Calculated properties

crystal	symmetry	system	functional	remark	highest optical phonon frequency at Γ [cm^-1]	measured
Hf3S4Se2	P-3m1	+1% biaxial strain in the (0001) plane	rev-vdW-DF2	without LO-TO splitting	318	-
zinc-blende gallium nitride	F4̄3m, #216	+1% axial strain in the [111] direction	MACE-MPA-0 (machine-learned potential)	without LO-TO splitting	495	unstrained GaN (F-43m): highest zone-centre phonon 552 cm⁻¹
SrCdHf2O6	Fm-3m	-	SevenNet-l3i5 (machine-learned potential)	without LO-TO splitting	864	-
VMnZn₆	P4/mmm, #123	-	MACE-MPA-0 (machine-learned potential)	without LO-TO splitting	232	-